Simulation summary

Crystal & Symmetry & Case & Theory & Remark & Result & experimental value \\
\hline
TiAgAl & P3m1, no. 156 & - & DFT-PBE & - & elastic stiffness c13 61.95 GPa; elastic stiffness c33 186.4 GPa; elastic stiffness c44 27.03 GPa & - \\
RbCdGeAs2 & P-1, no. 2 & -3.6% [100] uniaxial strain & DFT-PBE & - & calculated lowest direct bandgap 0.822 eV & - \\
V2SiO5 & Cmc21, no. 36 & - & DFT-r2SCAN & - & net magnetic moment μ 0.00 μB/atom & - \\
CrReCo2P2 & Pmn21, no. 31 & - & PET-OMat-S (machine-learned potential) & - & min. optical phonon freq. at Γ (imag. as negative) 117.4 cm⁻¹ & - \\
WMoSe4 & - & two-dimensional structure & DFT-PBE & - & EA 3.69 eV & - \\
cubic La2O3 & Ia-3, no. 206 & - & DFT-r2SCAN & - & enthalpy of formation -3.68 eV/atom & La2O3 (A-type, P-3m1): formation enthalpy -1793.7 kJ/mol (298 K) \\
PbTiO3 & R3m, no. 160 & - & BLYP & - & enthalpy of formation -2.49 eV/atom & PbTiO3 (P4mm): formation enthalpy -1194 kJ/mol (298 K, Kubaschewski's thermochemical tables) \\
Cd & Fm-3m, no. 225 & - & PBEsol+D3(BJ) & doubtful & avg. Fermi velocity v_F 14.36 10⁵ m/s & - \\